According to GGA-PBE, V(Al)× in tetragonal Al2Pd3 in I4/mmm (Al-rich environment, 25 atoms per supercell) has a formation enthalpy of 2.2 eV.

At the PET-OMat-S (machine-learned potential) level, tetragonal Ba2HfZrO6 in P4/mmm shows a volume per atom of 15 Å³/atom.

According to PET-OMat-S (machine-learned potential), monoclinic Ge4Bi3SbTe10 in Pm has a volume per atom of 34 Å³/atom.

At the HSE06 level, the (11-20) surface of rhombohedral Pb3CdS4 in R-3m (thickness t = 10.2 Å) shows a VBM depth below vacuum of 5.0 eV.

At the PET-OMat-S (machine-learned potential) level, V(Cs)× in orthorhombic CsCaCl3 in Cmmm (biaxially strained by -1.5% in the (110) plane (ordered-cell indices), supercell of 30 atoms, chemical potentials of the pure elements) shows a formation enthalpy of 4.6 eV.

At the PET-OMat-S (machine-learned potential) level, orthorhombic TiTaSiGe in Pmmn shows a compression modulus of 144 GPa.

According to r²SCAN, FeAg3 in Pm-3m (remark: not the ground state; doubtful: it includes the strain energy of another functional's geometry) has a mixing enthalpy (reference states: Ag and Fe, both in space group Fm-3m) of 176.7 meV atom⁻¹.

According to GGA-PBEsol, Mn(Co) in monoclinic CoNi3Si4 in Pm (at a (100) biaxial strain of +2% (ordered structure's axes), site fraction 1/4) has a lattice parameter a of 5.058 Å, a unit cell dimension b of 3.304 Å, a cell parameter along the c axis of 5.738 Å, an average distance from the dopant site to its 10 nearest neighbors of 2.478 Å and a relative change in mean atomic volume of 0.233 %.

According to r2SCAN+D3(BJ)-ATM, the (110) surface of tetragonal NbN in I41md (thickness t = 17.5 Å) has a surface energy per unit area of 3.2 J m-2.

At the HSE06 level, a sheet of SnGeC2 shows a calculated band gap of 2.6 eV.

According to GGA-PBEsol, the (100) surface of tetragonal In3AsSb2 in I-4m2 (thickness t = 9.0 Å) has a VBM depth below vacuum of 4.6 eV.

At the PET-OMAD-S (machine-learned potential) level, the (11-20) surface of α-NaCoO2 (thickness t = 7.3 Å) shows a surface energy per unit area of 1.8 J m-2.

At the GGA-PBE level, a sheet of Ge4SeS3 shows a VBM depth below vacuum of 4.8 eV.

At the GGA-PBE level, Cd2HfSiO6 in Cm shows a calculated band gap of 1.9 eV.

According to MACE-MPA-0 (machine-learned potential), rhombohedral GaBP2 in R3m has an elastic tensor component C44 of 44.42 GPa, a polycrystalline Poisson's ratio ν (Hill average) of 0.292, a hardness (Vickers, empirical estimate) of 6.954 GPa, a longitudinal wave velocity of the polycrystalline aggregate of 6.479 km s⁻¹, an isotropic aggregate VS of 3.513 km s⁻¹ and a Debye characteristic temperature from elastic data of 464.6 K.

According to PET-OMAD-S (machine-learned potential), rhombohedral GeSb2Te4 in R-3m has a volume per atom of 29 Å³/atom.

According to LDA, the (110) surface of CsCl-type RuSi in Pm-3m (12.3 Å film) has an electron work function of 5.2 eV.

At the GGA-PBE level, V(P)× in trigonal B2NP in P3m1 (36-atom simulation cell) shows a total magnetic moment per cell of 1 μ_B and a largest atomic spin magnetic moment of 0.837 μ_B.

According to LDA, Ge(Si) (next to 4 Hf and 4 Si) in C49 HfSi2 (Ge doping level: 12.5%) has an electronic density of states near the Fermi level (within about 0.4 eV) of 0.256 states/eV per atom.

According to GGA-PBEsol, N(i)× in tetragonal VTaC2 in P4/mmm (32-atom cell, μi = μi(pure element)) has a formation enthalpy of 3.7 eV.

According to r²SCAN, a neutral Pt interstitial in PtGe2 in Pnnm (24-atom cell, Pt-rich) has a formation enthalpy of 1.0 eV.

According to PBE0+D3(BJ), the (010) surface of monoclinic GeSiO4 in P21/c (thickness t = 6.6 Å) has a VBM depth below vacuum of 10.2 eV.

According to HSE06, Si has a calculated band gap of 1.2 eV. As measured, it has a band gap of 1.1 eV (diamond cubic).

At the LDA level, a sheet of trigonal TiS2 in P-3m1 (1-layer slab) shows an electron work function of 6.0 eV.

According to MEAM (force field), the (100) surface of MoPt2-type VPt2 (thickness t = 9.6 Å) has a surface energy per unit area of 2.8 J m-2.

At the MACE-MPA-0 (machine-learned potential) level, rhombohedral ScInAlGaO6 in R3 shows a compression modulus of 183 GPa.

According to LDA, the (110) surface of chalcopyrite CuGaSe2 (thickness t = 5.9 Å) has a calculated band gap of 0.6 eV. In the lab, bulk CuGaSe2 (chalcopyrite, I-42d) shows a band gap of 1.7 eV (298 K).

According to GGA-PBEsol, Ge(Bi) in rhombohedral LaBiO3 in R3c (1 of 6 replaced) has a total magnetic moment per cell of 1 μ_B and a largest atomic spin magnetic moment of 0.293 μ_B.

According to GGA-PBEsol, the (11-20) surface of rhombohedral K2ClBr in R-3m (thickness t = 6.8 Å) has a CBM depth below vacuum of 1.6 eV.

According to r²SCAN, the (010) surface of monoclinic AlGa2B3N6 in Cm (thickness t = 12.9 Å) (remark: doubtful: the cells may differ in a second way, such as a distortion that only some of them made, so their differences needn't come from the stated change) has a calculated band gap of 2.1 eV.

At the HSE06 level, a sheet of ZrTiSeS5 in Pm (2 layers) (remark: doubtful: the run may have ended in a false, metastable or unconverged electronic or spin state) shows a calculated band gap of 1.0 eV.

According to r²SCAN, tetragonal Pb2ZrTiO6 in I4mm has a calculated largest gap near EF of 2.597 eV and a calculated energy separation between the highest filled and lowest empty states of 2.597 eV.